With r2SCAN-L, we obtain for the point defect Na(Ta) (6-fold site) in ε-tantalum mononitride [No. 189] (site fraction 1/18) a D(E) averaged from about 0.4 eV below to about 0.4 eV above EF of 0.174 states/eV per atom.
With optPBE-vdW, we obtain for Ca₂MnNi₃As₄ [No. 21] a D(E) averaged from about 0.4 eV below to about 0.4 eV above EF of 0.519 states/eV per atom, a spin polarization ratio near the Fermi energy of 2.96 % and a maximum atom-resolved spin moment of 3.140 μ_B.
With DFT-HSE06, we obtain for the Ca₂CdO₃ (101̄0) surface [No. 164] (film 8.8 angstroms in thickness) a VBM depth below vacuum of 4.0 eV.
With HSE03, we obtain for the CoPt₂ (110) surface [No. 139] (film 3.8 angstroms in thickness) a calculated VBM–CBM gap of 0.0 eV.
Calculations on the point defect Sb(Ir) (next to 3 Ir and 7 Si) in Ir₄Si₅ [No. 11] (site fraction 1/16) with DFT-PBEsol yield a D(E) averaged from about 0.4 eV below to about 0.4 eV above EF of 0.205 states/eV per atom.
Calculations on Fe₆CoGe [No. 166] with DFT-PBEsol yield a D(E) averaged from about 0.4 eV below to about 0.4 eV above EF of 0.827 states/eV per atom, a spin polarization ratio near the Fermi energy of -21.16 % and a maximum atom-resolved spin moment of 2.414 μ_B.
Calculations on Ag2V3S6Se [P-62m] with r2SCAN+rVV10 yield a calculated VBM–CBM gap of 0.0 eV.
With vdW-DF2, we obtain for the point defect La(Sc) in ScCu₂O₄ [No. 15] (site fraction 1/4) (remark: doubtful: it includes the strain energy of another functional's geometry) a substitution energy of -0.3 eV.
With PET-OMat-S (machine-learned potential), we obtain for the point defect Mn(Si) in 1T-silicon ditelluride (site fraction 1/9) (remark: doubtful: it includes the strain energy of another functional's geometry) a substitution energy of -1.0 eV.
With DFT-r2SCAN, we obtain for the WAs (110) surface [No. 109] (film 7.1 angstroms in thickness) a calculated VBM–CBM gap of 0.0 eV.
Calculations on an atomically thin sheet of Ti₂Pt₃S₅Se₅ [No. 8] (2-layer) with rVV10 (remark: doubtful) yield an electron affinity χ of 5.6 eV.
Calculations on FeB [P-6m2] with SCAN+rVV10 yield a V/N of 8 Å^3/atom. In the lab, FeB (Pnma) shows a volume of 8.23 Å³/atom (300 K, diffraction).